With PET-OMAD-S (machine-learned potential), we obtain for hexagonal Re$_3$LaSi$_2$ (P6/mmm) (+2% biaxial strain parallel to (0001)) a volume per atom of 17 Å3/atom. With r2SCAN, we obtain for Cs2MnTe2 (Ibam) (-4.5% uniaxial strain along [010]) a volume per atom of 44 Å3/atom. When unstrained Cs2MnTe2 (Ibam) is measured, the volume is 43.20 Å³/atom (diffraction). Calculations on Ta2Ag (P-3m1) with LDA yield a volume per atom of 17 Å3/atom. With PBE+D4, we obtain for orthorhombic GaNaK$_2$P$_2$ (Ibam) ([010] axis strained uniaxially by -3%) a volume per atom of 25 Å3/atom. Experimentally, unstrained GaNaK2P2 (Ibam) has a volume of 25.56 Å³/atom (diffraction). With r2SCAN, we obtain for trigonal ordered Ga$_{0.5}$Al$_{0.5}$N (P3m1) a volume per atom of 11 Å3/atom. With PET-OMat-S (machine-learned potential), we obtain for orthorhombic ordered PtGe$_{0.5}$Si$_{0.5}$ (Pmn2$_1$) (+1% biaxial strain parallel to (010)) a volume per atom of 16 Å3/atom. With PBE+U, we obtain for SrHoMn2O6 (Pmn21) a volume per atom of 12 Å3/atom. With PET-OMat-S (machine-learned potential), we obtain for tetragonal ordered Sn$_{0.5}$Ge$_{0.5}$O$_2$ (P$\bar{4}$2$_1$m) a volume per atom of 11 Å3/atom. Calculations on monoclinic Al$_3$B$_5$N$_8$ (Pm) with rev-vdW-DF2 yield a volume per atom of 11 Å3/atom. Calculations on K2GeF6 (P-3m1) (-0.5% uniaxial strain along [0001]) with PBEsol yield a volume per atom of 14 Å3/atom. In experiments on unstrained K2GeF6 (P-3m1), the volume is 14.13 Å³/atom (diffraction). Calculations on ScInN2 (P-3m1) with PET-MAD-S 1.6 (machine-learned potential) yield a volume per atom of 12 Å3/atom. With r2SCAN, we obtain for monoclinic YGaIn$_2$N$_4$ (Pm) ([001] axis strained uniaxially by +2%) a volume per atom of 15 Å3/atom. Calculations on C (Fd-3m) (-1% uniaxial strain along [110]) with PBEsol yield a volume per atom of 6 Å3/atom. In experiments on unstrained C (Fd-3m), the volume is 5.67 Å³/atom (303 K, diffraction). With PBEsol, we obtain for cubic ZrSnCa$_2$O$_6$ (Fm$\bar{3}$m) (pressure: 15 GPa) a volume per atom of 12 Å3/atom. Calculations on Cd5Hg3Te8 (Pm) with Stillinger-Weber (force field) yield a volume per atom of 34 Å3/atom. Calculations on tetragonal PtCoHfSi$_2$ (I$\bar{4}$m2) with SevenNet-0 (machine-learned potential) yield a volume per atom of 15 Å3/atom.